Simulation summary

Task: estimate the DFT-HSE06 result for YCo2P2 (I4/mmm, #139) (-0.8% biaxial strain in the (100) plane).
Answer: electronic DOS in a window of about ±0.2 eV centered on the Fermi energy 0.211 states/eV per atom, spin polarisation near the Fermi level 10.66 %, maximum atom-resolved spin moment 1.035 μ_B, strain energy 2.075 meV/atom and ⟨σ∥⟩ (tension positive) -3.074 GPa

Task: estimate the rVV10 result for TiS2 (P63mc, #186) (+2.4% biaxial strain in the (0001) plane).
Answer: cell volume per atom 20.6 A^3/atom
Experiment gives unstrained TiS2 (C2/m) a volume of 39.12 Å³/atom (diffraction).